We ran r²SCAN+U on Co3OCl4 in No. 24 and found that its ΔEf is -1.04 eV atom⁻¹.

When Cs2BiSbO4 in C2 is calculated with HSE06 hybrid DFT, the calculated energy gap is 3.30 eV.

When BeMn(OH)4 in P21 is calculated with DFT (PBE), the largest atomic magnetic moment is 3.88 Bohr magnetons, the saturation magnetic polarisation Js is 0.00 T and the energy of the lowest non-ferromagnetic order relative to the ferromagnetic state is -68 meV per magnetic atom.

We ran DFT (PBE) on Li10Be2O7 in No. 5 and found that its magnetic moment is 0.00 μB per atom.

When NbSBr in R3m is calculated with r2SCAN meta-GGA, the ΔEf is -1.25 eV atom⁻¹.

When U2O2Te in No. 164 is calculated with r2SCAN meta-GGA, the calculated density is 10.28 g/cm3, the energy above the convex hull of competing phases is 15 meV per atom, the cohesion energy is 6.45 eV atom⁻¹ and the total density of states (TDOS) at EF is 0.05 per eV per atom.

We ran DFT (PBE) on rhombohedral potassium iodate in No. 160 and found that its magnetic moment is 0.00 μB per atom.

When Co3NiPtCu in C2 (transition: Curie) is calculated with PBE force theorem, Monte Carlo, the TC from force-theorem Jij is 1012 K.

When aluminium tantalate (AlTaO4) in No. 216 is calculated with HSE06 hybrid DFT, the calculated minimum direct band gap is 6.44 eV.

When Cd(NH3)I2 in No. 160 is calculated with HSE06 hybrid DFT, the calculated minimum direct band gap is 3.40 eV.

We ran DFT (PBE) on ZrFeSi3 in Cmmm and found that its calculated density is 5.02 g/cm3, its energy above the convex hull of competing phases is 109 meV per atom, its cohesion energy is 5.49 eV atom⁻¹ and its total density of states (TDOS) at EF is 0.60 per eV per atom.

We ran r²SCAN+U on BaMnO2Cl in No. 63 and found that its magnetic moment is 0.00 μB per atom.

When LiDyS2 in No. 166 is calculated with HSE06 hybrid DFT (remark: 4f levels left out), the calculated energy gap is 2.73 eV.

We ran HSE06 hybrid DFT on RbH3S2 in No. 36 and found that its calculated energy gap is 4.79 eV.

When VI2Br in No. 63 is calculated with r²SCAN+rVV10, the cell volume per atom is 32.8 A^3/atom.

When barium tungstate (BaWO4) in No. 82 is calculated with PBE0, the magnetic moment is 0.00 μB per atom.

When paraelectric SbSI in Pnma is calculated with optB86b-vdW, the cell volume per atom is 29.7 A^3/atom. Experimentally, it has a volume of 29.49 Å³/atom (diffraction).

When VMn in No. 221 is calculated with r2SCAN meta-GGA, the magnetic moment is 0.10 μB per atom.

When K2NaFeO2 in No. 136 is calculated with r2SCAN meta-GGA, the largest atomic magnetic moment is 2.53 Bohr magnetons, the saturation magnetic polarisation Js is 0.00 T and the energy of the lowest non-ferromagnetic order relative to the ferromagnetic state is -8 meV per magnetic atom.

We ran a learned potential, which relaxed it where DFT didn't on Li3La3Sb4 in No. 220 and found that its volume of the structure optimised with an ML potential alone is 24.46 A^3/atom, its formation energy ΔEf predicted by a machine-learned interatomic potential (MLIP) for its own relaxed structure is -1.007 eV atom⁻¹ and its energy above the hull after geometry optimization with a machine-learning force field alone is 168 meV per atom.

When PbMn19O20 in No. 87 is calculated with r²SCAN+U, the calculated density is 5.75 g/cm3 and the energy above the convex hull of competing phases is 48 meV per atom.

We ran GW (G₀W₀@r²SCAN) on spinel Y2CdTe4 in Fd-3m (start: r²SCAN) and found that its calculated energy gap is 1.12 eV.

When D03 Fe3Ge is calculated with r2SCAN meta-GGA, the cell volume per atom is 11.9 A^3/atom. Measurements on Fe3Ge (P63/mmc) find a volume of 12.21 Å³/atom (diffraction).

When LaRh2B in No. 129 (spin-unpolarized) is calculated with r2SCAN meta-GGA, the ΔEf is -0.66 eV atom⁻¹.

When silver difluoride (AgF2) in No. 92 is calculated with HSE06 hybrid DFT, the calculated minimum direct band gap is 2.68 eV and the calculated density is 5.39 g/cm3. Measurements on AgF2 (alpha-AgF2, Pbca) find a band gap of 2.2 eV (ceramic, spectroscopic ellipsometry). Measurements on AgF2 (orthorhombic, Pbca) find a density of 5.942 g/cm³.

When Cu3GeO5 in Pmm2 is calculated with DFT (PBEsol), the calculated energy gap is 0.00 eV.

We ran DFT (PBE) on CoCuAl3 in No. 156 and found that its calculated density is 4.74 g/cm3, its energy above the convex hull of competing phases is -16 meV per atom, its cohesion energy is 4.17 eV atom⁻¹ and its total density of states (TDOS) at EF is 0.26 per eV per atom.

We ran r2SCAN meta-GGA on CaAuSn in Imm2 and found that its bulk modulus is 63 GPa.

We ran r²SCAN linear response on KMn4BiAs2 in P4mm (transition: Néel) and found that its linear-response Curie–Weiss temperature ΘCW is -2228 K.

We ran PBE force theorem, Monte Carlo on zinc-blende cobalt monoxide (transition: Néel) and found that its force-theorem Neel temperature is 82 K. When CoO (MgO type, Fm-3m) is measured, the Néel temperature is 292 K.

When M-yttrium niobate is calculated with DFT (PBE), the cell volume per atom is 12.6 A^3/atom. In the lab, YNbO4 (C2/c) shows a volume of 12.22 Å³/atom (diffraction).

When Ta5Ge3 in I4/mcm is calculated with r2SCAN meta-GGA, the magnetic moment is 0.00 μB per atom.